Computed values

CuPt-ordered In0.5Ga0.5P, (11-20) facet, 6.0 Å film / DFT-PBEsol / valence band maximum below the vacuum level: 5.30 eV
boron monoarsenide in P-6m2, two-dimensional (2D) nanosheet, 1 layer / HSE06@PBE / valence band maximum below the vacuum level: 5.11 eV
BaCa2As2 in Cmc2_1, (100) facet, 9.3 Å film / RPBE / valence band maximum below the vacuum level: 2.94 eV
lead monosulfide in P6_3mc, (11-20) facet, 6.2 Å film / DFT-PBEsol / valence band maximum below the vacuum level: 4.96 eV; vs experimental value: PbS (Fm-3m): ionisation energy = 5 eV (photoemission threshold)
MoAsF in R3m, two-dimensional (2D) nanosheet, 1 layer / HSE03 (remark: doubtful) / valence band maximum below the vacuum level: 6.13 eV
gallium monoselenide, two-dimensional (2D) nanosheet / revPBE / valence band maximum below the vacuum level: 5.50 eV
ScGaO3 in Pnma, (001) facet, 7.5 Å film / DFT-PBEsol / valence band maximum below the vacuum level: 6.59 eV
CdZn3O4 in Cm, (010) surface, 5.0 Å film / DFT-PBE / valence band maximum below the vacuum level: 5.92 eV
ordered W0.5Mo0.5Se2 in Pmma, two-dimensional (2D) nanosheet, 2 layers / HSEsol / valence band maximum below the vacuum level: 5.48 eV
InCu3O2 in R-3m, (0001) facet, 13.0 Å film / DFT-r2SCAN / valence band maximum below the vacuum level: 4.38 eV
β-indium(II) selenide, two-dimensional (2D) nanosheet, 1 layer / rev-vdW-DF2 / valence band maximum below the vacuum level: 6.24 eV
SnSiGe2 in C2/m, (001) surface, 14.2 Å film, hydrogen-capped / DFT-PBE / valence band maximum below the vacuum level: 4.50 eV
ordered In0.6Ga0.4As0.2Sb0.8 in R3m, (11-20) facet, 4.5 Å film / DFT-PBE / valence band maximum below the vacuum level: 4.88 eV
BiSb3Se3Te3, neutral Se-site vacancy (next to 2 Bi and 4 Sb) in a sheet, 20-atom cell / r2SCAN+D4 (remark: doubtful) / valence band maximum below the vacuum level: 4.43 eV
In2NP in P3m1, (11-20) facet, 5.7 Å film / PBE+D3(BJ) / valence band maximum below the vacuum level: 5.18 eV
indium monoantimonide, thin film exposing the (110) face, about 9 Å thick, with As for the outermost Sb / r2SCAN+D3(BJ) / valence band maximum below the vacuum level: 4.95 eV
Ca2PbF6 in P-3m1, (10-10) facet, 13.9 Å film / DFT-PBE / valence band maximum below the vacuum level: 6.73 eV
diantimony triselenide in Pnma, two-dimensional (2D) nanosheet, 2 layers / DFT-HSE06 / valence band maximum below the vacuum level: 5.32 eV; vs experimental value: Sb2Se3 (orthorhombic, Pbnm setting, Pnma): ionisation energy = 5.13 eV ((100) face, XPS valence band edge and secondary electron cut-off)
ordered In0.5Ga0.5S0.5Se0.5 in P6_3mc, two-dimensional (2D) nanosheet, 4 layers / rVV10 (remark: doubtful) / valence band maximum below the vacuum level: 5.80 eV
cubic aluminium arsenide, (110) facet, 16.2 Å film / DFT-PBE / valence band maximum below the vacuum level: 5.32 eV; vs experimental value: AlAs (F-43m): ionisation energy = 6 eV
Mg3Zn3SSe5 in Cm, (010) surface, 6.2 Å film / DFT-PBE / valence band maximum below the vacuum level: 5.93 eV
ScZnAlO4 in R3m, (11-20) facet, 8.0 Å film / DFT (LDA) / valence band maximum below the vacuum level: 6.13 eV
AlBiO3 in R-3, (11-20) surface, 10.1 Å film / DFT-r2SCAN / valence band maximum below the vacuum level: 6.02 eV
CaH2O2 in P-3m1, two-dimensional (2D) nanosheet, 4 layers / vdW-DF-cx / valence band maximum below the vacuum level: 4.82 eV